Task: estimate the r²SCAN result for Li2CdSiO4 (space group P-42m).
Answer: formation energy from the elements -2.31 eV atom⁻¹

Task: estimate the r²SCAN result for CsSmSe2 (space group R-3m).
Answer: formation energy from the elements -2.02 eV atom⁻¹

Q: What does r²SCAN+rVV10 give for rubidium tribromide (space group Pnma)?
A: The formation energy from the elements is -1.06 eV atom⁻¹.
Measurements on it find a formation enthalpy of -100 kcal/mol (298 K).

Q: What does r²SCAN+rVV10 give for rubidium copper trichloride (space group Pbcn)?
A: The formation energy from the elements is -1.44 eV atom⁻¹.

Task: estimate the r²SCAN+rVV10 result for InSnTe (space group R-3m).
Answer: formation energy from the elements -0.28 eV atom⁻¹

Task: estimate the HSE06 result for Mg2MnO3 (space group P2/c).
Answer: formation energy from the elements -2.48 eV atom⁻¹

Task: estimate the HSEsol result for Mg3TeSe2 (space group R3m).
Answer: formation energy from the elements -1.26 eV atom⁻¹

Task: estimate the r²SCAN result for Ruddlesden–Popper Sr3V2O7 (space group I4/mmm).
Answer: formation energy from the elements -3.04 eV atom⁻¹

Task: estimate the r²SCAN+rVV10 result for EuSO4 (space group I41/a).
Answer: formation energy from the elements -2.39 eV atom⁻¹

Task: estimate the r²SCAN result for GdRu4Ge4Sb2 (space group I-42m).
Answer: formation energy from the elements -0.43 eV atom⁻¹

Q: What does r²SCAN+U give for CrVBr4 (space group C2/c)?
A: The formation energy from the elements is -1.09 eV atom⁻¹.

Q: What does r²SCAN+U give for potassium ferrite (space group Pbca)?
A: The formation energy from the elements is -1.80 eV atom⁻¹.
As measured, KFeO2 (Pbca) has a formation enthalpy of -691 kJ/mol (298 K, thermochemical tables).

Task: estimate the PBE result for KZn4SbP2 (space group R-3m).
Answer: formation energy from the elements -0.26 eV atom⁻¹

Task: estimate the HSE06 result for CoFeF6 (space group R-3).
Answer: formation energy from the elements -2.47 eV atom⁻¹

Task: estimate the r²SCAN+D4 result for S4I (space group P21/m).
Answer: formation energy from the elements 0.01 eV atom⁻¹

Q: What does r²SCAN give for Rb3Bi2Br9 (space group P1)?
A: The formation energy from the elements is -1.36 eV atom⁻¹.